Q: What does r²SCAN+rVV10 give for ZrCl (P-43m)?
A: The heat of formation is -0.83 eV per atom.
In experiments on ZrCl (R-3m), the formation enthalpy is -63 kcal/mol (single crystal, 298.15 K).

Q: What does r²SCAN+rVV10 give for VSe2I2 (C2/m)?
A: The maximum atomic magnetic moment μ_max is 1.30 μB, the μ_0M_s is 0.00 T and the energetic preference for ferromagnetism over the lowest-lying alternative ordering is -46 meV per magnetic atom.

Q: What does r2SCAN give for SrMo2O7 (C2)?
A: The atomic volume is 20.7 Å³ per atom.

Task: estimate the HSE06 result for Sc(CN2)F (Pmmm).
Answer: computed band gap 4.06 eV

Q: What does r²SCAN+U give for CuZnMnO4 (Imma)?
A: The maximum atomic magnetic moment μ_max is 2.67 μB, the μ_0M_s is 0.32 T and the energetic preference for ferromagnetism over the lowest-lying alternative ordering is -53 meV per magnetic atom.

Q: What does G0W0 with the Bethe-Salpeter equation (from r²SCAN) give for RbBiF6 (Fm-3m)?
A: The computed optical energy gap from BSE on top of G0W0 is 4.44 eV, the lowest direct excitonic transition energy from G₀W₀ and the Bethe–Salpeter equation is 4.44 eV and the computed exciton binding energy Eb accounted for in the optical band gap is 4.10 eV.

Task: estimate the r2SCAN result for KCo2Te2 (I4/mmm).
Answer: atomic volume 25.2 Å³ per atom

Task: estimate the r2SCAN result for RbSbO3 (P3).
Answer: atomic volume 16.8 Å³ per atom

Task: estimate the r2SCAN result for YCo3B2 (P6/mmm).
Answer: atomic volume 10.7 Å³ per atom
Experiment gives YCo3B2 (P6/mmm) a volume of 11.11 Å³/atom (diffraction).

Task: estimate the r²SCAN with independent particles and G0W0's gap, where absorption reaches 1 per μm result for GeP2 (Pbam) (gap: G0W0, wavelength: 589, thickness: 500).
Answer: photon energy at which the absorption coefficient reaches 1 μm⁻¹ 2.33 eV

Task: estimate the PBEsol+DMFT at 600 K result for Na2Co3Sb2O7 (P3) (double counting: following, kelvin: 600).
Answer: DMFT magnetic-ion character of the band-edge states (lesser of the two edge values, 0 if there is no gap or a broad band defines it) 4 % and mean persistent Co moment (DMFT) 2.8 μB

Task: estimate the r2SCAN result for CeRhGe2 (Cmcm).
Answer: maximum atomic magnetic moment μ_max 0.92 μB, μ_0M_s 0.00 T, modulus of the electron spin polarization P(EF) 0.0 % and energetic preference for ferromagnetism over the lowest-lying alternative ordering -5 meV per magnetic atom